First-principles data

formula  space group  system  method  remark  result  expt.
pyrite-type PbO$_2$  -  +4.5% [110]/[001] shear strain  DFT-r2SCAN  without LO-TO splitting  highest optical phonon frequency at Γ 560 cm⁻¹  unstrained PbO2 (P42/mnm): highest zone-centre phonon = 653 cm⁻¹ (Raman)
CaCd$_2$ZnO$_4$  Imma  -  r2SCAN+rVV10  -  theoretical bandgap 1.1 eV  -
CdSn  Pm$\bar{3}$m  -  r2SCAN+SOC  -  atomic volume 25 Å³/atom  -
CdZn7S7Se  P3m1  -  PET-OMAD-S (machine-learned potential)  -  lowest Γ-point phonon frequency excluding acoustic modes (imaginary reported as negative) 27.74 cm⁻¹; Tr(κ$_L$)/3 at 300 K 6.383 W/(m K); κ$_{lat}$ ⊥ c at 300 K 7.570 W/(m K); κ$_L$,c(300 K) 4.009 W/(m K); isotopically pure lattice thermal conductivity κ$_{pure}$ at 300 K, averaged over x, y and z 6.704 W/(m K)  -
Cs4BeSb2  R-3m  -  DFT-PBEsol  without LO-TO splitting  highest optical phonon frequency at Γ 702 cm⁻¹  -
AlBAsSb  Pmm2  -  PET-OMat-S (machine-learned potential)  -  atomic volume 21 Å³/atom  -
Ti3Rh2CoAl3  P-62m  -  DFT-HSE06  -  formation energy from the elements -0.8 eV/atom  -
Mg$_6$CdO$_7$  R$\bar{3}$m  -  DD-r2SCANH  -  theoretical bandgap 5.5 eV  -
Rh2ZnAl  Fm-3m  +1% uniaxial strain along [001]  DFT-r2SCAN  -  lowest Γ-point phonon frequency excluding acoustic modes (imaginary reported as negative) 197.3 cm⁻¹  -
Fr$_2$MoOCl$_5$  I4mm  -  DFT-PBEsol  -  net magnetization 0.1 μB per atom  -
MgHgZnSe$_3$  Cm  -  DFT-PBEsol  -  hole eff. mass (directional harmonic avg.) 0.211 m_0; Hill shear modulus 17.82 GPa; isotropic Young's modulus in the Voigt–Reuss–Hill (VRH) scheme 48.12 GPa; ν$_{VRH}$ 0.350; polycrystalline longitudinal elastic wave velocity v$_l$ 3.685 km/s  -
Y$_2$O$_2$ClBr  P4mm  -  SOGGA  -  lowest Γ-point phonon frequency excluding acoustic modes (imaginary reported as negative) 87.81 cm⁻¹; average high-frequency dielectric constant 4.539; direction-averaged n(0) 2.130; double refraction (n$_e$ − n$_o$) -0.085  -
MgLaCu$_2$  Fm$\bar{3}$m  -  DFT (LDA)  -  atomic volume 19 Å³/atom  -
In$_4$Al$_3$P$_6$Bi  Cm  -  PET-MAD-S 1.6 (machine-learned potential)  -  atomic volume 25 Å³/atom  -
In4P2AsSb  P3m1  at 2 GPa  GFN1-xTB (tight binding)  -  lowest Γ-point phonon frequency excluding acoustic modes (imaginary reported as negative) -25.19 cm⁻¹  -
Zr$_4$AgGa  I422  [100] axis strained uniaxially by -2.4%  MACE-MPA-0 (machine-learned potential)  -  atomic volume 21 Å³/atom  -
CoInO4  P21/c  -  DFT-r2SCAN  -  net magnetization 0.3 μB per atom  -
InGa$_3$PSb$_3$  P3m1  -  DFT-r2SCAN  -  atomic volume 28 Å³/atom  -
ordered AlSb$_{0.5}$As$_{0.5}$  P4/mmm  -  PET-OMat-S (machine-learned potential)  -  formation energy from the elements 0.0 eV/atom  -
Sn$_2$TiS$_2$Se$_4$  P$\bar{3}$m1  +1.5% equibiaxial strain in (0001)  r2SCAN+D3(BJ)  -  atomic volume 24 Å³/atom  -
TiNbCN  R-3m  -  PET-OMAD-S (machine-learned potential)  without LO-TO splitting  highest optical phonon frequency at Γ 676 cm⁻¹  -
SrNi$_2$Si$_2$N  I4/mmm  [100] axis strained uniaxially by +3%  DFT-HSE06  without LO-TO splitting  highest optical phonon frequency at Γ 954 cm⁻¹  -
Cu$_4$Zn$_2$SiGeS$_8$  Pm  constrained to the Cu$_4$Cd$_2$SiGeS$_8$ lattice  DFT-HSE06  -  mean nearest-neighbor separation 2.268 Å; ⟨d$_{NN}$⟩ (Zn site, 4-fold coordination) 2.421 Å  -
Si$_4$CGe$_3$  Amm2  -  DFT-PBEsol  -  formation energy from the elements 0.2 eV/atom  -